DFT results

Ti2TcAl (P4/mmm, tetragonal) was studied in r2SCAN meta-GGA, where its theoretical band gap equals 0.0 eV. K2LaTh5O11N (P-3m1, trigonal) was studied in HSE06 hybrid DFT, where its theoretical band gap equals 4.0 eV. Within DD-r2SCANH with spin-orbit coupling, MoTe2O7 (Pmn21) is found to have a theoretical band gap of 4.6 eV. Within HSE06 hybrid DFT, GaAl3N4 (P63mc, hexagonal) is found to have a theoretical band gap of 4.8 eV. As measured, GaAl3N4 (alloy, P63mc) has a band gap of 5.2 eV (film, doped, 295 K, photoluminescence). Ba18BiV11O48 (Cm, monoclinic) was studied in HSE06 hybrid DFT, where its theoretical band gap equals 4.1 eV. Within HSE06 hybrid DFT, NaSm2IrO6 (P21/c, monoclinic) (remark: 4f levels left out) is found to have a theoretical band gap of 1.3 eV. Within HSE06 hybrid DFT, MgAl2SiP4 (I-42m, tetragonal) is found to have a theoretical band gap of 2.2 eV. MoTeSe (Pnnm, orthorhombic) was studied in HSE06 hybrid DFT, where its theoretical band gap equals 1.4 eV. Al8Sb2Te9 (P21, monoclinic) was studied in r2SCAN+rVV10, where its theoretical band gap equals 1.5 eV. Within r2SCAN meta-GGA, Zn3Be10S13 (P63, hexagonal) is found to have a theoretical band gap of 4.2 eV. Within HSE06 hybrid DFT, SnV2O7 (Pa-3, cubic) is found to have a theoretical band gap of 4.3 eV. Within r2SCANh, Cu15B16HSe31S (P1, triclinic) is found to have a theoretical band gap of 2.3 eV. Ag3Ti2S6 (R-3, rhombohedral) was studied in r2SCAN+rVV10, where its theoretical band gap equals 0.0 eV. Cd2Al2O5 (Ima2) was studied in r2SCAN meta-GGA, where its theoretical band gap equals 1.6 eV. Within G0W0 with spin-orbit coupling, HgCd3Te4 (P-43m, cubic) is found to have a theoretical band gap of 1.0 eV. As measured, Cd0.75Hg0.25Te (alloy, F-43m) has an optical gap of 1.03 eV (film, electrodeposited, annealed at 300 C, optical absorption). Within DFT (PBEsol), Hf2N2Te (I4/mmm, tetragonal) is found to have a theoretical band gap of 0.0 eV. Within HSE06 hybrid DFT, Ba2Sr2ZrW3O6N6 (R-3m) is found to have a theoretical band gap of 0.2 eV. Co4SnS8 (F-43m, cubic) was studied in HSE06 hybrid DFT, where its theoretical band gap equals 1.4 eV. Within r2SCAN+rVV10, AsON (Pmn21) is found to have a theoretical band gap of 0.9 eV. Ba3ZnSi2 (P21/c, monoclinic) was studied in HSE06 hybrid DFT, where its theoretical band gap equals 0.8 eV. Tl2UO4 (thallium(I) uranate) (I4/mmm, tetragonal) was studied in r2SCAN meta-GGA, where its theoretical band gap equals 1.7 eV. cubic perovskite BaVO3 was studied in HSE06 hybrid DFT, where its theoretical band gap equals 0.1 eV. Within HSE06 hybrid DFT, SiS2 (silicon(IV) sulfide) (P-31c, trigonal) is found to have a theoretical band gap of 2.3 eV. Ac2MoO6 (I41/acd, tetragonal) was studied in HSE06 hybrid DFT, where its theoretical band gap equals 3.9 eV.